Calculated properties

According to r²SCAN+rVV10, Ag1 P1 S3 (C2/m) has a magnetic moment of 0.00 μB/atom.

At the DFT (r2SCAN) level, a (110)-oriented B6 Nb2 Ta3 surface (Amm2) shows a surface energy of 3.10 J/m2.

At the DFT (r2SCAN) level, Mg1 Mo2 O4 (I-4m2) shows a formation energy of -2.10 eV/atom.

At the r²SCAN+rVV10 level, the (111) surface of Cu2Te3 (C2/m) shows a surface energy of 0.38 J/m2.

At the hybrid DFT (HSE06) level, O10 Sr1 V4 (P-1) shows a calculated band gap of 2.69 eV.

At the r²SCAN+U level, Li4 Mn3 O8 (C2/m) shows a density of 4.01 g/cm³ and an energy above competing phases of 56 meV/atom.

According to r²SCAN+DMFT at 600 K with J = 0.38 eV and a fixed double counting, Al1 Co3 Mn2 (Cmmm) (j: 0.38, double counting: fixed, bands: r2scan, kelvin: 600) has a magnetic ions' share of the states at the poorer edge of the gap by DMFT, taken as 0 if there is no gap or a wide band sets it of 0.00 %.

Experimentally, Bi2 O6 Sr1 (P-31m) has a volume of 15.77 Å³/atom (diffraction). At the r²SCAN, at 300 K with vibrations level, Bi2 O6 Sr1 (P-31m) shows a volume at 300 K with vibrations by r2SCAN of 16.19 Å³ per atom.

At the r²SCAN+rVV10 level, F5 In1 Mg1 (C2/c) shows a shear modulus of 41 GPa and a Young's modulus of 108 GPa.

According to r²SCAN+rVV10, vacancy-ordered double perovskite cesium hexachlorostannate (Fm-3m) has a bulk modulus of 16 GPa.

According to DFT (r2SCAN), strontium metasilicate (P-1) has a shear modulus of 36 GPa and a Young's modulus of 93 GPa.

Experiment gives Mn2V2O7 (C2/m) a density of 3.8 g/cm³ (thortveitite type, X-ray). At the r²SCAN+U level, thortveitite-type manganese pyrovanadate shows a density of 3.84 g/cm³ and an energy above competing phases of -16 meV/atom.

At the hybrid DFT (HSE06) level, Mn3 Nb6 O11 (P-3m1) shows a calculated least direct gap of 1.67 eV.

According to the RPA on formation and cohesion (on r²SCAN's orbitals), Fe13 Ir3 (P4/mmm) has a cohesive energy by the RPA of 4.86 eV per atom and a formation energy by the RPA of -0.074 eV per atom.

At the r²SCAN+rVV10 level, I3 La3 Sb1 (I4_132) shows a density of 5.75 g/cm³, an energy above competing phases of 1 meV/atom, a cohesive energy of 4.35 eV/atom and a states at Fermi level of 0.58 per eV per atom.

According to DFT-PBEsol, Cu2 P2 Zr1 (P-3m1) has a bulk modulus of 146 GPa.

At the DFT (r2SCAN) level, lithium dichromate (C2/c) shows a shear modulus of 21 GPa and a Young's modulus of 52 GPa.

According to r²SCAN+rVV10, In1 O6 Sr2 Ta1 (P2_1/c) has a shear modulus of 81 GPa and a Young's modulus of 209 GPa.

According to DFT (r2SCAN), In5 Ir2 Sr1 (Immm) has a density of 9.27 g/cm³, an energy above competing phases of 23 meV/atom, a cohesive energy of 3.90 eV/atom and a states at Fermi level of 0.46 per eV per atom.

At the DFT (r2SCAN) level, Fe3 Pb2 (R-3m) shows a formation energy of 0.29 eV/atom.

According to DFT (r2SCAN), As1 Ga2 Rh5 (Pbam) has a formation energy of -0.55 eV/atom.

According to r²SCAN+rVV10, ordered GaSn0.5Si0.5S3 (Fdd2) has a magnetic moment of 0.00 μB/atom.

At the r²SCAN+U level, Mo16 O44 Y1 (P1) shows a shear modulus of 27 GPa and a Young's modulus of 65 GPa.

At the PBEsol+DMFT at 600 K with a fixed double counting level, Ca3 P4 Pd4 (Immm) (double counting: fixed, bands: pbesol, kelvin: 600) shows a magnetic ions' share of the states at the poorer edge of the gap by DMFT, taken as 0 if there is no gap or a wide band sets it of 0.00 %.

In experiments on MgWO4 (P2/c), the band gap is 4.06 eV (wolframite, direct, optical absorption). At the G0W0 with the Bethe-Salpeter equation (from r²SCAN) level, wolframite-type magnesium tungstate (P2/c) shows a calculated optical gap by G0W0 and the Bethe-Salpeter equation of 4.33 eV, an energy of the lowest direct exciton by G0W0 and the Bethe-Salpeter equation of 4.36 eV and a calculated binding energy of the exciton that the optical gap counts of 1.08 eV.

At the the RPA on formation and cohesion (on r²SCAN's orbitals) level, B1 Ir6 Y2 (Fm-3m) shows a cohesive energy by the RPA of 7.10 eV per atom and a formation energy by the RPA of -0.697 eV per atom.

According to DFT (r2SCAN), lithium thiocyanate (Pnma) has a shear modulus of 13 GPa and a Young's modulus of 32 GPa.

At the r²SCAN+U level, Ge1 Ni1 O2 (P2_1/c) shows a volume of 13.5 Å³/atom.

At the r²SCAN+U level, V6O13 (C2/m) shows a shear modulus of 73.7 GPa and a Young's modulus of 194 GPa.

According to DFT (r2SCAN), Cr2 O6 Pd1 (Pnnm) has a largest atomic moment of 1.66 μB, a magnetisation of 0.00 T and a lead of parallel spins over the best other order of -15 meV per magnetic atom.

According to G0W0 from r²SCAN, calcium pyrovanadate (P-1) has a calculated excess of the least direct gap over the band gap by G0W0, before the exciton of 0.04 eV.

According to r²SCAN+rVV10, As1 Ca4 O1 Sb1 (I4mm) has a magnetic moment of 0.00 μB/atom.